Computed values

Compound, Symmetry, Functional, Atomic volume [Å³ per atom], experimental value
CaPt2Zn3, Cmcm, r²SCAN, 18, -
Rb2GeF6, P-3m1, r²SCAN, 16, volume = 15.61 Å³/atom (diffraction)